DFT results

Within HSE06, GeSi5 (P3m1, trigonal) is found to have a calculated E_g (direct) of 2.171 eV. Within GLLB-SC, WMo3S8 (Pmm2, orthorhombic) is found to have a calculated E_g (direct) of 1.795 eV. Within HSE06@PBE, Zr2BiKO6 (Pmm2, orthorhombic) (at 10 GPa) is found to have a calculated E_g (direct) of 5.180 eV. In5ScN6 (P31m) (on the lattice of In5AlN6) was studied in r2SCAN, where its calculated E_g (direct) equals 1.157 eV. B1 KBr was studied in GW (G₀W₀@PBE), where its calculated E_g (direct) equals 6.834 eV. Experimentally, it has a band gap of 7.4 eV. Ba2NF (P-3m1, trigonal) (+3% biaxial strain in the (0001) plane) was studied in HSE06@PBE, where its calculated E_g (direct) equals 2.619 eV. Within LDA, AlGa2Sb3 (Imm2, orthorhombic) is found to have a calculated E_g (direct) of 0.508 eV. Within HSE06@PBE, ZnMgO2 (R3m, rhombohedral) (+1.6% biaxial strain in the (0001) plane, other dimensions held) is found to have a calculated E_g (direct) of 3.360 eV. Experimentally, ZnMgO2 (alloy, P63mc) has a band gap of 4.5 eV (film). Within r2SCAN, FeRuTi2O6 (R3, rhombohedral) is found to have a calculated E_g (direct) of 0.851 eV. Within GW (G₀W₀@PBE), elpasolite LaNaCs2Cl6 (Fm-3m, cubic) is found to have a calculated E_g (direct) of 7.748 eV. zinc-blende CdSe (F-43m) was studied in PBEsol, where its calculated E_g (direct) equals 0.474 eV. As measured, CdSe (F-43m) has a band gap of 1.7 eV (sphalerite, 300 K, direct). Within PBE0@PBE, Ga6ZnSiN8 (Pm, monoclinic) (at 3 GPa) is found to have a calculated E_g (direct) of 3.947 eV. Within PBE0@PBE, ZnBeO2 (P3m1, trigonal) is found to have a calculated E_g (direct) of 4.694 eV. Within r2SCAN, Al2GaInN4 (P3m1, trigonal) is found to have a calculated E_g (direct) of 1.523 eV. Si3Ge5 (P-43m, cubic) was studied in PBE, where its calculated E_g (direct) equals 0.559 eV. Within HSE06@PBE, ZrHfGe2O8 (P422, tetragonal) (-2.4% biaxial strain in the (001) plane) is found to have a calculated E_g (direct) of 5.771 eV. Within PBE, TiGeO4 (Pmn21) (on the lattice of SnGeO4) is found to have a calculated E_g (direct) of 1.261 eV. Mg3PCl3 (Pm-3m, cubic) was studied in GW (G₀W₀@PBE), where its calculated E_g (direct) equals 3.866 eV. NbAlO4 (P-4m2, tetragonal) (on the lattice of ScNbO4) was studied in rSCAN, where its calculated E_g (direct) equals 2.129 eV. 2H-SnS2 (P-3m1, trigonal) (+2% biaxial strain in the (0001) plane) was studied in r2SCAN+D3(BJ), where its calculated E_g (direct) equals 1.846 eV. In experiments on unstrained SnS2 (P-3m1), the smallest direct gap is 2.88 eV (optical measurement). InBN2 (Cm, monoclinic) (+2% uniaxial strain along [010]) was studied in PBEsol, where its calculated E_g (direct) equals 0.325 eV. Within HSE06, Ga2TeSe (P-6m2, hexagonal) is found to have a calculated E_g (direct) of 0.871 eV. When GaTe0.5Se0.5 (alloy, monoclinic, C2/m) is measured, the band gap is 1.8 eV (nanostructure, photoluminescence). Al4P2BiSb (Pmm2) (-1.2% uniaxial strain along [010]) was studied in PBEsol (remark: doubtful: the gap is so narrow that the bands may be crossed or inverted), where its calculated E_g (direct) equals 0.254 eV. Ga4SeS3 (Pm) was studied in HSE06@PBE, where its calculated E_g (direct) equals 2.787 eV. TiBaO3 (P63/mmc, hexagonal) (on the lattice of BaMnO3) was studied in PBE, where its calculated E_g (direct) equals 1.419 eV. Experiment gives unstrained TiBaO3 (P4mm) a smallest direct gap of 3.05 eV (298 K, optical absorption). Within HSE06@PBE, 4H-ZnS (P63mc) (+1.6% biaxial strain in the (0001) plane, other dimensions held) is found to have a calculated E_g (direct) of 3.003 eV. In the lab, unstrained ZnS (4H, P63mc) shows a band gap of 3.85 eV. Within HSEsol, Mg7CaGe4 (P-43m, cubic) is found to have a calculated E_g (direct) of 0.787 eV. Within optB88-vdW, NbTa2AsO10 (Amm2, orthorhombic) (+3% biaxial strain in the (001) plane, other dimensions held) is found to have a calculated E_g (direct) of 2.485 eV. HfTiSrBaO6 (I-4, tetragonal) (+2% biaxial strain in the (110) plane) was studied in GW (G₀W₀@PBEsol), where its calculated E_g (direct) equals 4.202 eV. Within HSE06@PBE, AlGa3P4 (P-43m) (+1.2% biaxial strain in the (001) plane) is found to have a calculated E_g (direct) of 2.139 eV. Within HSE06, zinc-blende InP is found to have a calculated E_g (direct) of 1.488 eV. Experiment gives InP (F-43m) a band gap of 1.42 eV (Varshni fit to 0 K). SnSiO4 (F-43m, cubic) was studied in r2SCAN, where its calculated E_g (direct) equals 3.758 eV.